Experiment gives unstrained Ge3N4 (Fd-3m) a highest zone-centre phonon of 856 cm⁻¹ (powder, Raman spectroscopy).
Task: estimate the PBEsol result for phenacite-type Ge3N4 (-2.4% isotropic strain within the (0001) plane) (remark: without LO-TO splitting).
Answer: ω_max(Γ) 929 cm^-1

Q: What does r2SCAN give for SnGe6C (P3m1)?
A: The density of states N(E) averaged over approximately EF ± 0.2 eV is 0.045 states/eV per atom.

Q: What does r2SCAN give for rhombohedral Al3 In1 P2 Sb2 (R3m)?
A: The harmonic mean of the directional hole effective masses is 0.249 mₑ.

Task: estimate the r2SCAN result for orthorhombic Cu2 In3 Sn1 (Amm2) (under 1.5 GPa) (remark: doubtful).
Answer: shortest Sn–neighbor distance in the first coordination shell 2.903 Å

Task: estimate the PET-OMat-S (machine-learned potential) result for orthorhombic Hf1 O4 Sn1 (Cmmm) (-0.5% isotropic strain within the (001) plane).
Answer: strain-induced change in total energy 0.652 meV per atom and average in-plane stress (tensile positive) -1.636 GPa

Task: estimate the PW91 result for InGa2Sb3 (Cm) (Cm order with 50% unlike pairs) (remark: doubtful: it includes the strain energy of another functional's geometry).
Answer: energy per atom referenced to the Cm-ordered phase with 44% unlike pairs -4.038 meV per atom

Task: estimate the optB88-vdW result for tetragonal Cu1 In2 Sn2 (I4/mmm).
Answer: wavenumber of the lowest-lying optical phonon at the Brillouin zone centre (negative if imaginary) 19.29 cm^-1

Q: What does PBE+U give for triclinic Cr3 O18 Se6 Tl2 (P1)?
A: The formation energy from the elements is -1.44 eV per atom.

Q: What does LAK give for tetragonal Ca1 Hf2 Mg1 P4 (P4/mmm)?
A: The mean atomic volume is 19.7 Å^3/atom.

Q: What does PBE+D3(BJ) give for hexagonal C1 Na6 Se1 (P-6m2)?
A: The density of states N(E) averaged over approximately EF ± 0.2 eV is 0.220 states/eV per atom.

Q: What does PBEsol give for Nb2Se5 (I4/mmm)?
A: The density of states N(E) averaged over approximately EF ± 0.2 eV is 0.549 states/eV per atom.

Q: What does MACE-MPA-0 (machine-learned potential) give for monoclinic Ge2 Pt3 Si2 Zr1 (Pm)?
A: The formation energy from the elements is -0.53 eV per atom.